Computed values

Compound  Symmetry  System  Functional  Remark  Result  experiment
PbSeS  P4/mbm  -  HSE06  -  E_f -0.33 eV/atom  -
WZn6  Fm-3m  -  HSE06  -  mean atomic volume 16.3 Å3/atom  -
BaAg2GeSe4  I-42m  -  M06-SX  -  calculated band gap 1.13 eV  BaAg2GeSe4 (I222): band gap = 1.57 eV (298 K, diffuse reflectance)
WSc₆O₁₂  R-3  (0001) biaxial strain, ε = -1.2%  DSH  -  calculated band gap 5.50 eV  -
MnCa₂S₃  C2/m  -  PET-OMat-S (machine-learned potential)  -  bulk modulus B_0 65 GPa  -
TiRbBr₃  P6₃/mmc  -  LDA  -  density of states N(E) averaged over approximately E_F ± 0.2 eV 0.569 states/eV per atom; spin polarization around the Fermi energy 73.08 %; largest local spin magnetic moment μ_spin 1.051 μB  -
AlMn₃Ta₂  Cmmm  (001) biaxial strain, ε = +1.2%  PBEsol  -  longest Al bond length in the first coordination shell 3.004 angstrom; perpendicular strain ε_⊥ along the (001) normal -0.885 %  -
alpha-WC  -  -  HSE06  doubtful: it includes the strain energy of another functional's geometry  E_f -0.20 eV/atom  formation enthalpy = -41 kJ/mol, or -0.212 eV/atom (298 K)